Computed values

We ran SOGGA on Fe6 N2 Si1 (P$\bar{3}$1m) (at p = 15 GPa) and found that its average volume per atom is 9.7 Å³/atom.
We ran DFT (r2SCAN) on SiS$_2$ (silicon(IV) sulfide) (I$\bar{4}$2d) (at p = 6 GPa) and found that its average volume per atom is 19.2 Å³/atom. In the lab, SiS2 (I-42d) at ambient pressure shows a volume of 21.34 Å³/atom (diffraction).
When Hg2STe (R3m) is calculated with SevenNet-l3i5 (machine-learned potential), the average volume per atom is 31.9 Å³/atom.
We ran DFT (r2SCAN) on KTlCl4 (I41/a) and found that its average volume per atom is 30.6 Å³/atom. Experiment gives it a volume of 30.33 Å³/atom (diffraction).
We ran hybrid DFT (HSE06) on Li1 Lu1 Ni1 Pb1 (F$\bar{4}$3m) (+0.5% biaxial strain parallel to (001)) and found that its average volume per atom is 17.5 Å³/atom.
When Ag7 Pb3 (C2/m) (at p = 10 GPa) is calculated with DFT (PBEsol), the average volume per atom is 18.2 Å³/atom.
When As1 I6 K1 Li2 (R$\bar{3}$) is calculated with PBE0, the average volume per atom is 38.9 Å³/atom.
We ran MACE-MPA-0 (machine-learned potential) on Co1 Ga1 Ni1 Ru1 (F$\bar{4}$3m) and found that its average volume per atom is 12.5 Å³/atom.